Calculated properties

HSE06 hybrid DFT run on SrCa4S5 in C2/m, (010) surface, 8.1 Å film finished: computed minimum direct band gap = 3.271 eV
TASK run on MgCd2SSe2 in Cmc21, (010) surface, 10.9 Å film finished: computed minimum direct band gap = 3.173 eV
HISS run on Ba2TiSe4, slab model of the (100) surface, about 7 Å thick (on the ordered crystal's own axes), with S for the outermost Se finished: computed minimum direct band gap = 1.026 eV
HSE06 hybrid DFT run on monoclinic LaScNiS3 in #11, (010) face, 7.5 Å film finished: computed minimum direct band gap = 1.016 eV
HSE06 hybrid DFT run on orthorhombic Na3Ca2TaO6 in #70, (001) face, 4.9 Å film finished: computed minimum direct band gap = 3.261 eV
HSE06 hybrid DFT run on orthorhombic CdHg2SeTe2 in #36 finished: computed minimum direct band gap = 0.455 eV
DFT-LDA run on rhombohedral Mg2Cd3S4Se in #160 finished: computed minimum direct band gap = 1.111 eV
HSE06 hybrid DFT run on rhombohedral germanium diiodide (GeI2) in #166 finished: computed minimum direct band gap = 2.618 eV, harmonic mean of the directional hole effective masses = 1.461 m0 [expt.: GeI2 (P-3m1): band gap 2.59 eV (optical measurement)]
DFT-LDA run on trigonal BeZn2SeTe2 in #156, (11-20) face, 8.2 Å film finished: computed minimum direct band gap = 1.896 eV
rev-vdW-DF2 run on monoclinic TaMoSe4 in #8, two-dimensional structure, 1 layer finished: computed minimum direct band gap = 0.260 eV
HSE06 hybrid DFT run on TlSe-type TlInTe2 in I4/mcm finished: computed minimum direct band gap = 0.865 eV
GW (G0W0@r2SCAN) run on CuInS2 in R3m, (11-20) surface, 3.9 Å film finished: computed minimum direct band gap = 3.181 eV [expt.: bulk CuInS2 (I-42d): band gap 1.5 eV (optical absorption and thermoreflectance)]
DFT (PBEsol) run on rhombohedral InGa4As2Sb3 in #160, (11-20) face, 6.4 Å film (remark: doubtful: the gap is so narrow that the bands may be crossed or inverted) finished: computed minimum direct band gap = 0.346 eV
HSE06 hybrid DFT run on orthorhombic KNaPdSe2 in #36, (110) face, 14.3 Å film finished: computed minimum direct band gap = 0.159 eV
HISS run on tetragonal zinc diarsenide (ZnAs2) in #96, (100) face, 8.0 Å film finished: computed minimum direct band gap = 1.161 eV [expt.: bulk ZnAs2 (P21/c): band gap 0.92 eV]
PBEsol+D3 run on CuAlSTe in Cc finished: computed minimum direct band gap = 1.250 eV
HSE06 hybrid DFT run on hexagonal lead(II) sulfide (PbS) in #194, (11-20) face, 12.2 Å film finished: computed minimum direct band gap = 1.251 eV [expt.: bulk PbS (rocksalt, Fm-3m): smallest direct gap 0.41 eV (300 K, direct)]
HSE06 hybrid DFT run on monoclinic Sc4N2Se3 in #12, (010) face, 7.3 Å film finished: computed minimum direct band gap = 2.416 eV
DFT (PBEsol) run on rock-salt strontium polonide, (001) face, 13.5 Å film finished: computed minimum direct band gap = 1.592 eV
r2SCAN meta-GGA run on OII-hafnia finished: computed minimum direct band gap = 3.975 eV [expt.: HfO2 (phase not stated): smallest direct gap 5.9 eV]
HISS run on monoclinic Ag4SiSe4 in #8, (010) face, 13.2 Å film finished: computed minimum direct band gap = 1.006 eV
HSE06 hybrid DFT run on Na2LiCoH6 in P-3m1, (11-20) surface, 10.0 Å film finished: computed minimum direct band gap = 3.795 eV
WC run on RbTlO in C2/m, (110) surface, 10.6 Å film finished: computed minimum direct band gap = 1.588 eV
HSE06 hybrid DFT run on trigonal TlSbTeO6 in #149 finished: computed minimum direct band gap = 3.527 eV
r2SCAN meta-GGA run on wurtzite boron phosphide, (10-10) face, 16.5 Å film finished: computed minimum direct band gap = 1.605 eV [expt.: BP (F-43m): smallest direct gap 4.25 eV (film, photo- and electroreflectance)]
DFT (PBEsol) run on rhodium(III) oxide(II) finished: computed minimum direct band gap = 0.574 eV [expt.: Rh2O3 (III, Pbca): band gap 1.2 eV]
HISS+SOC run on ReSeTe in F-43m finished: computed minimum direct band gap = 0.951 eV
mBEEF run on orthorhombic lead sesquioxide (Pb2O3) in #62 finished: computed minimum direct band gap = 0.742 eV
HSE12s run on ZrTiPt2Si2 in R3m finished: computed minimum direct band gap = 1.988 eV
HSE06 hybrid DFT run on orthorhombic Pb4CdS5 in #71, (010) face, 11.7 Å film finished: computed minimum direct band gap = 1.821 eV
HSE06 hybrid DFT run on OsTlO3 in R-3, (10-11) surface, 9.0 Å film finished: computed minimum direct band gap = 0.732 eV
HISS+SOC run on trigonal Ga2Al2P3As in #156 finished: computed minimum direct band gap = 2.538 eV